DFT results

With r²SCAN, we obtain for In3Cu4Sb (#65) a calculated bandgap energy of 0.0 eV.
Calculations on ZnCo3Ti2 (#164) with HLE17 yield a calculated bandgap energy of 0.0 eV.
With PBEsol, we obtain for RbAgHgS2 (I-4m2) an elastic stiffness constant C33 of 42.13 GPa, an elastic stiffness constant C44 of 6.51 GPa, a Poisson's ratio νH in the Hill approximation of 0.337, a longitudinal sound speed in the polycrystalline material of 2.721 km s⁻¹, a shear sound speed (polycrystalline) of 1.350 km s⁻¹ and a θD from elastic constants of 155.8 K.
Calculations on Au2SrBaS2F2 (#99) with r²SCAN (remark: without LO-TO splitting) yield a highest phonon wavenumber at q = 0 (without LO–TO splitting) of 296 1/cm.
With HSE06+D3(BJ), we obtain for Ti5SSe5Te4 (P3m1) an average DOS within approximately ±0.4 eV of the Fermi level of 0.286 states/eV per atom.
With rVV10, we obtain for TaSe5 (Cmcm) (+1% biaxial strain in the (100) plane, other dimensions held) a calculated bandgap energy of 0.0 eV.
Calculations on Bi2Ba4S (#139) (at 4.5 GPa) with HSE06 yield an effective mass of electrons of 0.25 m_e.
With MS1, we obtain for Co4TiZr3Ge4 (#6) an average DOS within approximately ±0.4 eV of the Fermi level of 0.665 states/eV per atom.
With HSE06, we obtain for AgRbCsP (#11) a calculated lowest direct band-gap energy E_dir of 1.731 eV and a hole effective mass mh* harmonically averaged over directions of 1.580 m_e.
Calculations on CuNpSbO (#129) (+3.6% shear, axes [110] and [001]) with HSE06 yield a calculated bandgap energy of 0.0 eV.
With LDA, we obtain for Fe6AlGe2 (P-62m) a net spin moment of 1.4 μ_B/atom.
With MACE-MPA-0 (machine-learned potential), we obtain for V3TaO8 (#148) (remark: doubtful: it relaxed to a cell whose proportions differ from the given one's by over 8%) a softest optical mode frequency at q = 0 (negative if unstable) of -154.8 1/cm.
With LDA, we obtain for Zr2Ba2O5 (#123) a VRH shear modulus G of 78.79 GPa, an isotropic Young's modulus in the Voigt–Reuss–Hill (VRH) scheme of 196.4 GPa, an elastic stiffness constant C11 of 335.9 GPa, an elastic stiffness constant C12 of 101.2 GPa, an elastic stiffness constant C13 of 62.62 GPa and an elastic stiffness constant C33 of 146.1 GPa.
In the lab, unstrained Cu2ZnGeSe4 (I-42m) shows a volume of 21.73 Å³/atom (diffraction). With HSE06, we obtain for stannite Cu2ZnGeSe4 (I-42m) (+1% uniaxial strain along [110]) a volume of 22 Å³/atom.
Calculations on Ni3CoMgO8 (#166) with vdW-DF-cx yield a calculated bandgap energy of 0.0 eV.
Calculations on vacancy-ordered double perovskite cesium hafnium bromide (#225) (at the lattice parameters of Cs2PoBr6) with PBEsol yield a calculated lowest direct band-gap energy E_dir of 3.241 eV.
Measurements on GeSe (Pnma) find a formation enthalpy of -50.3 kJ/mol, or -0.26066 eV/atom (298.15 K). With LDA, we obtain for germanium selenide (#186) a formation energy from the elements of -0.1 eV/atom.
With r²SCAN, we obtain for Ni5Co3Mn2 (#123) (remark: doubtful: it includes the strain energy of another functional's geometry) a formation energy from the elements of 0.0 eV/atom.
Calculations on CuRuTi (#63) with r²SCAN yield a volume of 14 Å³/atom.
With r²SCAN, we obtain for ULi4Cs2O6 (#164) a volume of 15 Å³/atom.
With HSE06, we obtain for Sr3BaO8 (#25) (+1.12% shear, axes [001] and [100]) an optical reflectance for 589 nm light of 6.031 %, a refractive index at 589 nm of 1.651, a k at 589 nm of 0.000, a refractive index at 193 nm of 1.805 and a k at 193 nm of 0.164.
With r²SCAN, we obtain for Ni2PdLu3 (#123) (at the lattice parameters of Sc3PdNi2) an average DOS within approximately ±0.2 eV of the Fermi level of 0.493 states/eV per atom.
With HSE06, we obtain for MoNb2O8 (#35) ([010] axis strained by -3.6%, remaining dimensions unchanged) a calculated lowest direct band-gap energy E_dir of 3.235 eV, an E_strain of 22.71 meV atom⁻¹ and a longitudinal stress in uniaxial tension (+) or compression (−) of -14.27 GPa.
With PBEsol, we obtain for NiPtHf2Si4 (#6) (-0.75% equibiaxial strain in (001)) a volume of 15 Å³/atom.